First-principles data

Q: What does HSE06 give for tetragonal LiBaAgVSe4 (I-4) (remark: doubtful)?
A: The theoretical band gap is 0.97 eV.

Task: estimate the r2SCAN result for trigonal Rh2CuAl3 (P3m1).
Answer: density 6.918 g/cm³, mean distance to the nearest neighbour 2.518 Å, lattice constant a 2.793 Å, lattice constant c 12.45 Å and mean distance from the Rh site to its 12 nearest neighbours 2.721 Å

Q: What does BEEF-vdW give for monoclinic In4Sb3P (Cm) (+2% strain applied along the [001] axis)?
A: The lowest optical phonon at the zone centre (negative if imaginary) is 24.96 cm⁻¹.

Task: estimate the HSE06 result for tetragonal zinc gallium telluride (ZnGa2Te4) (P-42m).
Answer: volume 30.7 Å³/atom

Task: estimate the TM result for tetragonal RuNiRh (I4mm).
Answer: energy of formation 0.08 eV/atom

Experiment gives unstrained NbO (Pm-3m) a band gap of 0 eV (a metal, no gap).
Task: estimate the r2SCAN result for NbO (Pm-3m) (+1% uniaxial strain along [111], other dimensions held).
Answer: theoretical band gap 0.00 eV

Q: What does HSEsol give for rhombohedral Ag2InSnSb2 (R3m)?
A: The volume is 24.8 Å³/atom.

Q: What does PET-OMAD-S (machine-learned potential) give for V4Mo (R-3m) (at 16 GPa)?
A: The volume is 12.4 Å³/atom.

Q: What does HSE06 give for chalcopyrite cadmium silicon diarsenide (+3% [110]/[001] shear strain)?
A: The lowest optical phonon at the zone centre (negative if imaginary) is 52.49 cm⁻¹.

Q: What does r2SCAN+D3(BJ)-ATM give for orthorhombic SrCaAu2As2 (Imm2)?
A: The energy of formation is -1.03 eV/atom.

Q: What does HSE06 give for tetragonal dinickel phosphide (Ni2P) (I4/mcm) (at 8 GPa)?
A: The lowest optical phonon at the zone centre (negative if imaginary) is 16.07 cm⁻¹.

Q: What does rigid-ion Morse (force field) give for tetragonal SrBaO2 (I41/amd)?
A: The volume is 18.9 Å³/atom.

Q: What does PET-OMAD-S (machine-learned potential) give for cubic TiV3C4 (Pm-3m)?
A: The energy of formation is -0.63 eV/atom.

Task: estimate the SevenNet-0 (machine-learned potential) result for PtAuAgIn (P42/mmc).
Answer: shear modulus (Hill average) 17.51 GPa, Young's modulus (Hill average) 50.39 GPa, elastic constant C11 154.5 GPa, elastic constant C12 130.8 GPa, elastic constant C13 125.0 GPa and elastic constant C33 158.3 GPa

Q: What does PBEsol give for monoclinic MgAgInTe3 (Cm) (at the lattice parameters of MgAgGaTe3)?
A: The theoretical smallest direct gap is 0.534 eV.

Q: What does LAK give for hexagonal Ta2ZrN3 (P-62c)?
A: The density of states within about 0.4 eV of the Fermi level is 0.230 states/eV per atom.